DFT results

Compound  Symmetry  Case  expt.  Functional  Remark  Result
SnZnMgO4  Cm, No. 8  -  -  GW (G0W0 from r2SCAN)  -  calculated widest band gap in the vicinity of the Fermi level 2.316 eV; calculated HOMO-LUMO gap 2.316 eV
ZnKSb  P-6m2, No. 187  Li_Zn, 1 in every 8 substituted  -  HSE12s  doubtful  calculated widest band gap in the vicinity of the Fermi level 1.087 eV; total spin moment per cell 0.000 μB; largest atomic spin magnetic moment 0.000 μB
ordered PbS0.5Te0.5  R3m, No. 160  -  -  LDA  -  calculated widest band gap in the vicinity of the Fermi level 0.978 eV; calculated HOMO-LUMO gap 0.978 eV
ordered WSe1.5Te0.5  P2/m, No. 10  As_Te, 1 in every 4 substituted  -  r2SCAN+D3(BJ)  doubtful: the moment doesn't fit the electron count, so bands are partly filled on this k-mesh  calculated widest band gap in the vicinity of the Fermi level 0.824 eV; calculated HOMO-LUMO gap 0.000 eV
galena (PbS)  -  -  band gap = 0.41 eV (bulk)  rVV10  -  calculated widest band gap in the vicinity of the Fermi level 0.435 eV; calculated HOMO-LUMO gap 0.435 eV
PbMgCs2  Cmcm, No. 63  neutral V_Cs, periodic cell with 32 atoms  -  r2SCANh  -  calculated widest band gap in the vicinity of the Fermi level 0.209 eV; total spin moment per cell 1 μB; largest atomic spin magnetic moment 0.119 μB
HfTi2VO8  Cm  neutral O vacancy (site 3 of 8), 36-atom cell  -  r2SCAN+D3(BJ)  doubtful  calculated widest band gap in the vicinity of the Fermi level 2.238 eV
marcasite FeS2  Pnnm, No. 58  neutral V_S, periodic cell with 24 atoms  -  SCAN  -  calculated widest band gap in the vicinity of the Fermi level 0.617 eV; calculated HOMO-LUMO gap 0.617 eV
Y2CS  P63/mmc, No. 194  -  -  PBEsol0  -  calculated widest band gap in the vicinity of the Fermi level 1.220 eV; calculated HOMO-LUMO gap 1.220 eV
PbZnF6  R-3, No. 148  -  -  GGA-PBEsol  -  calculated widest band gap in the vicinity of the Fermi level 3.462 eV; calculated HOMO-LUMO gap 1.957 eV
SrAl4O7  C2/c  Rb substituting for Sr, 1 in 4  SrAl4O7 (C2/c): optical gap = 5.11 eV (powder, doped with 15% Dy3+, combustion synthesis, UV absorption)  HSE  -  calculated widest band gap in the vicinity of the Fermi level 3.992 eV; calculated HOMO-LUMO gap 1.884 eV; total spin moment per cell 1 μB; largest atomic spin magnetic moment 0.583 μB
RbScTe2  P63/mmc  -  -  LDA  -  calculated widest band gap in the vicinity of the Fermi level 0.760 eV; calculated HOMO-LUMO gap 0.760 eV
Cu13TiSc12O26  R-3, No. 148  -  -  r2SCAN0  doubtful  calculated widest band gap in the vicinity of the Fermi level 3.574 eV
ordered Cd0.4Zn0.6O  R-3m, No. 166  Hg_Cd, 1 in every 8 substituted  Cd0.4Zn0.6O (alloy, wurtzite, P63mc): optical gap = 2.95 eV (direct, electrodeposited polycrystalline film, optical transmission)  r²SCAN  -  calculated widest band gap in the vicinity of the Fermi level 0.335 eV; calculated HOMO-LUMO gap 0.335 eV
Al2B5N7  Cm, No. 8  -  -  r2SCAN+rVV10  -  calculated widest band gap in the vicinity of the Fermi level 2.340 eV; calculated HOMO-LUMO gap 2.340 eV
hexagonal LiO  P63/mmc, No. 194  Au_Li (site 2 of 2), x_Au = 25%  undoped LiO (P63/mmc): optical gap = 3.0 eV (powder, 295 K, UV/Vis diffuse reflectance)  mBJ  -  calculated widest band gap in the vicinity of the Fermi level 2.033 eV; calculated HOMO-LUMO gap 2.033 eV
AsP3  R3, No. 146  neutral H_i, periodic cell with 36 atoms  -  LDA  -  calculated widest band gap in the vicinity of the Fermi level 0.885 eV; calculated HOMO-LUMO gap 0.000 eV
Mg2ZnO3  Cmmm  -  -  evGW0@PBEsol  -  calculated widest band gap in the vicinity of the Fermi level 4.660 eV; calculated HOMO-LUMO gap 4.660 eV
scheelite-type WCaO4  -  Zr_Ca, x_Zr = 12.5%  -  r²SCAN  -  calculated widest band gap in the vicinity of the Fermi level 3.556 eV; calculated HOMO-LUMO gap 0.348 eV
AgCuZnSiTe4  I-4  Ga substituting for Si, 1 in 4  -  HSE  -  calculated widest band gap in the vicinity of the Fermi level 0.852 eV; calculated HOMO-LUMO gap 0.000 eV
IrRbTe2  R-3m, No. 166  -  -  GGA-PBEsol  -  calculated widest band gap in the vicinity of the Fermi level 0.763 eV; calculated HOMO-LUMO gap 0.763 eV
CdPb2S2Se  P1, No. 1  P_Se, 1 in every 5 substituted  -  r²SCAN  -  calculated widest band gap in the vicinity of the Fermi level 0.597 eV; calculated HOMO-LUMO gap 0.000 eV
PtS  P42/m, No. 84  -  PtS (tetragonal, B17, P42/mmc): optical gap = 0.8 eV (polycrystal)  r2SCANh  -  calculated widest band gap in the vicinity of the Fermi level 1.126 eV; calculated HOMO-LUMO gap 1.126 eV
ordered Cd0.125Hg0.5Zn0.375S  P3m1, No. 156  Al_Zn (site 3 of 3), 1 in every 9 substituted  -  HSE  -  calculated widest band gap in the vicinity of the Fermi level 0.633 eV; calculated HOMO-LUMO gap 0.000 eV
SnZr2Hf2Se10  P-3m1, No. 164  -  -  HSE06+D3(BJ)  -  calculated widest band gap in the vicinity of the Fermi level 1.046 eV; calculated HOMO-LUMO gap 1.046 eV
WNa3O3F3  R3, No. 146  -  -  HSE  -  calculated widest band gap in the vicinity of the Fermi level 6.093 eV; calculated HOMO-LUMO gap 6.093 eV
stannite Cu2CdSnS4  I-42m  Ir substituting for Sn, 1 in 4  undoped Cu2CdSnS4 (tetragonal, I-42m): band gap = 1.4 eV  HSE  -  calculated widest band gap in the vicinity of the Fermi level 0.940 eV; calculated HOMO-LUMO gap 0.000 eV
Hf4Ba5S13  I4/mmm, No. 139  Pb_Ba (site 2 of 3), 1 in every 10 substituted  -  r²SCAN  -  calculated widest band gap in the vicinity of the Fermi level 0.938 eV; calculated HOMO-LUMO gap 0.938 eV
Sn3Pb4S6Se  Cm, No. 8  -  -  HSEsol+SOC  -  calculated widest band gap in the vicinity of the Fermi level 0.312 eV; calculated HOMO-LUMO gap 0.312 eV
Ni2P2O7  C2/m, No. 12  neutral V_O (site 2 of 3), periodic cell with 33 atoms  -  r2SCAN+rVV10  not the ground state  calculated widest band gap in the vicinity of the Fermi level 1.752 eV; calculated HOMO-LUMO gap 1.752 eV
Ba7F12Cl2  P-6, No. 174  -  -  TM  -  calculated widest band gap in the vicinity of the Fermi level 6.018 eV; calculated HOMO-LUMO gap 6.018 eV
ordered LiMg0.5Cd0.5Bi  P-4m2, No. 115  -  -  HSE  -  calculated widest band gap in the vicinity of the Fermi level 0.338 eV; calculated HOMO-LUMO gap 0.338 eV